DFT results

Compound, Space group, System, Functional, Volume [Å³/atom], observed
HfTiPd6Zn4, I4/mmm, -, DFT-PBEsol, 15, -
ScInGa2N4, P2/m, -, DFT-r2SCAN, 11, -
SiGe4C, I-4m2, at 3 GPa, HISS, 18, -
Br2ICl, C2/m, -, DFT (LDA), 29, -
Ir4SeS3F4, R3m, -, r²SCAN+D3(BJ), 16, -
Co2MnIn, Fm-3m, -, PET-OMat-S (machine-learned potential), 13, -
GeSi10C, P3m1, -3% biaxial strain in the (0001) plane, DFT-r2SCAN, 18, -
Li2RhGa, F-43m, -, rSCAN, 13, volume = 13.72 Å³/atom (diffraction)
SnGe4SSe4, R3m, -, SevenNet-l3i5 (machine-learned potential), 25, -
Ag2CdGeSeTe3, Cm, -, Hartree-Fock, 35, -
PtCo2Cu3, P-6m2, -, DFT-HSE06, 13, -
Rb3VSe4, I-43m, -, DFT-r2SCAN, 35, -
GaN, P63/mmc, -, DFT-PBEsol, 10, GaN (P63mc): volume = 11.52 Å³/atom (diffraction)
AlBN2, Pmc21, -0.5% biaxial strain in the (001) plane, DFT-r2SCAN, 8, -
Ta3W2Co, P4/mmm, -, SOGGA, 16, -
Ge3SnSeTe3, P4/mmm, -, HSEsol, 26, -
AlN, Fm-3m, at 10 GPa, DFT-PBEsol, 8, AlN (P63mc) at ambient pressure: volume = 10.43 Å³/atom (diffraction)
Ta2Ti2GeSi, P4mm, -, HISS+SOC, 16, -
BaZnO2, P3121, -, HISS, 17, volume = 16.84 Å³/atom (diffraction)
InGaAlN3, P3m1, +1% uniaxial strain along [0001], DFT-PBEsol, 12, -
PdAg8, I4/mmm, -, WC, 17, -
Mg4Ag3In, P4/mmm, -, PET-OMAD-S (machine-learned potential), 19, -
LiCd2GaS4, I-42m, -3% biaxial strain in the (001) plane, DFT-r2SCAN, 22, -
HfSiO4, I41/amd, -, DFT (LDA), 10, volume = 10.73 Å³/atom (diffraction)
Sn2Ge3C5Si2, P1, -, SevenNet-0 (machine-learned potential), 14, -
Na2ZnGeCl6, R3, -, DFT-r2SCAN, 26, -
ZrTaN, P4/nmm, -, DFT-HSE06, 14, -
TaMoN2, P-6, -, DFT-PBEsol, 11, -
CaAg3Ga2, Cmmm, +1% biaxial strain in the (001) plane, rev-vdW-DF2, 20, -
Sc2AuIn, P4/mmm, at 0.5 GPa, DFT-r2SCAN, 21, -
Sn2PtSe6, P-31m, +1.5% biaxial strain in the (0001) plane, DFT (LDA), 24, -
SiC, Pnnm, at 3 GPa, Tersoff (force field), 10, "SiC (24-layer polytype, R3m) at ambient pressure: volume = 10.37 Å³/atom (diffraction)"